NbPtNi2Al4 intermetallic (R3m) was studied in r2SCAN meta-GGA, where its density of states within about 0.2 eV of the Fermi level equals 0.423 states/eV per atom.

Within HSE06 hybrid DFT, the iron iridium palladium silicide Fe4IrPdSi2 (P-4m2) is found to have a computed band gap of 0.00 eV.

the zirconium iron germanide Zr4Fe7Ge6 (Im-3m) (+4.5% biaxial strain in the (001) plane) was studied in r2SCAN meta-GGA, where its computed band gap equals 0.00 eV.

When Al0.5Ga1.5O3 (alloy, monoclinic beta, C2/m) is measured, the band gap is 5.15 eV (film, XPS energy loss onset). Within r2SCAN meta-GGA, ordered Al0.5Ga1.5O3 (R3) (+1% biaxial strain in the (0001) plane) is found to have a computed smallest direct gap of 4.135 eV.